2H-tungsten diselenide, under biaxial strain of -0.75% in the (0001) plane | DFT (PBE) | computed VBM–CBM gap: 1.00 eV [experimental value: unstrained WSe2 (2H, P63/mmc): band gap = 1.2 eV]
L10 PdNi (space group P4/mmm, #123) | DFT (PBEsol) | bulk elastic modulus: 209 GPa
Mg5Co9P7 (space group P-6), +2% uniaxial strain along [0001], other dimensions held | DFT (PBEsol) | density of states within about 0.4 eV of the Fermi energy: 0.652 states/eV per atom | strain-induced change in total energy: 3.540 meV/atom | uniaxial stress (tension positive): 4.619 GPa
3R-molybdenum diselenide (space group R3m, #160), under biaxial strain of -2% in the (0001) plane | PBE+D3(BJ) | computed lowest direct bandgap: 1.608 eV [experimental value: unstrained MoSe2 (P63/mmc): smallest direct gap = 1.47 eV (single crystal, optical absorption)]
Sn2Si4C3Ge3 (space group P3m1), +3.6% biaxial strain in the (0001) plane | rev-vdW-DF2 | average volume per atom: 18.6 A^3/atom
rhombohedral FePtPdNi (space group R3m, #160), under biaxial strain of -1% in the (10-10) plane | vdW-DF-cx | magnetic moment per atom: 0.98 μ_B/atom
tetragonal Co15Al4 (space group P4/mmm, #123) | DFT (PBEsol) | density of states within about 0.4 eV of the Fermi energy: 1.468 states/eV per atom | spin polarisation in the vicinity of the Fermi level: -66.27 % | maximum atom-resolved spin moment: 1.791 μ_B
trigonal PbSi3C3Sn (space group P3m1, #156), uniaxial [11-20] strain of -3% | rev-vdW-DF2 | uniaxial stress (tension positive): -7.634 GPa
Hg2CuTi-type Ti2CoSi, under biaxial strain of +1% in the (001) plane | DFT (PBE) | D_calc: 5.505 g/cm^3 | mean distance to the closest neighbouring atom: 2.616 angstrom | shortest Co–X distance (X in the first shell): 2.616 angstrom | largest Co–ligand distance in the first coordination shell: 2.616 angstrom | strain perpendicular to the (001) plane: -0.972 %
Dy5Fe2Rh12C10 (space group Fmmm) | DFT (PBE) | average volume per atom: 12.8 A^3/atom
monoclinic TaCu (space group C2/m, #12), under biaxial strain of +1% in the (010) plane | DFT (PBE) | a-axis lattice constant: 12.68 angstrom | b lattice parameter: 4.154 angstrom | c lattice constant: 6.784 angstrom | D_calc: 12.96 g/cm^3 | mean distance to the closest neighbouring atom: 2.531 angstrom | shortest Cu–X distance (X in the first shell): 2.396 angstrom
hexagonal MnNiGe (space group P6_3/mmc, #194), under biaxial strain of -3% in the (0001) plane | DFT (PBE) | density of states within about 0.2 eV of the Fermi energy: 0.613 states/eV per atom | spin polarisation in the vicinity of the Fermi level: -4.76 % | maximum atom-resolved spin moment: 2.670 μ_B | strain-induced change in total energy: 24.71 meV/atom | mean in-plane stress σ_∥ (positive = tensile): -11.32 GPa
cubic ordered SrZr0.5Ti0.5O3 (space group Fm-3m, #225), same cell size and shape as Ba2ZrTiO6 | AM05 | computed VBM–CBM gap: 2.34 eV
cubic tungsten trisulfide (WS3) (space group Pm-3m, #221), under biaxial strain of +2.4% in the (111) plane | rev-vdW-DF2 (remark: doubtful) | lowest optical-branch frequency at the BZ center (negative for an imaginary mode): 26.86 cm-1
orthorhombic Mo3Fe3Sn2 (space group Amm2, #38), uniaxial [001] strain of +2.4% | DFT (PBEsol) | average volume per atom: 15.3 A^3/atom
triclinic ScInGeSiO7 (space group P1, #1) | DFT (PBEsol) | reciprocal of the direction-averaged inverse hole effective mass: 1.998 m_e
monoclinic ordered Sn0.25Ge0.75S0.25Se0.75 (space group Pm, #6), uniaxial [010] strain of +2.4% | HSE06@PBE | computed lowest direct bandgap: 1.268 eV
Cs3Cl2Br (space group P-6m2) | PET-MAD-S 1.6 (machine-learned potential) (remark: without LO-TO splitting) | ω_max(Γ): 149 cm-1
CuIn2GeO6 (space group P-6m2), -1.5% biaxial strain in the (11-20) plane | DFT-LDA | a-axis lattice constant: 3.391 angstrom | c lattice constant: 11.22 angstrom | D_calc: 6.690 g/cm^3 | mean distance to the closest neighbouring atom: 1.903 angstrom | shortest In–X distance (X in the first shell): 2.104 angstrom | largest In–ligand distance in the first coordination shell: 2.355 angstrom
monoclinic AlB4N3As2 (space group Cm, #8) | rev-vdW-DF2 | computed VBM–CBM gap: 0.51 eV
rhombohedral ordered Sn0.1Si0.4Ge0.5 (space group R3m, #160), (10-10) plane strained biaxially by -1.5%, remaining dimensions unchanged | DFT (PBEsol) | mean distance to the closest neighbouring atom: 2.387 angstrom | shortest Sn–X distance (X in the first shell): 2.522 angstrom | largest Sn–ligand distance in the first coordination shell: 2.598 angstrom
rhombohedral ordered Ge0.25Si0.75 (space group R3m, #160), at p = 1 GPa | PET-OMAD-S (machine-learned potential) (remark: without LO-TO splitting) | ω_max(Γ): 495 cm-1 [experimental value: Ge0.25Si0.75 (diamond-type random alloy, Fd-3m): highest zone-centre phonon = 502 cm⁻¹ (film, 300 K, Raman scattering)]
TiSn3S8 (space group R-3m), on the lattice of HfSn3S8 | MACE-MPA-0 (machine-learned potential) (remark: without LO-TO splitting) | ω_max(Γ): 308 cm-1
cubic potassium calcium chloride | LAK | average volume per atom: 30.6 A^3/atom